PBEsol predicts that anglesite (lead sulphate) in Pnma has an average volume per atom of 13.2 A^3/atom.
r²SCAN+D3 predicts that Cs3Sb2I9 in P-3m1 has an average volume per atom of 45.8 A^3/atom. In experiments on Cs3Sb2I9 (P-3m1), the volume is 45.73 Å³/atom (diffraction).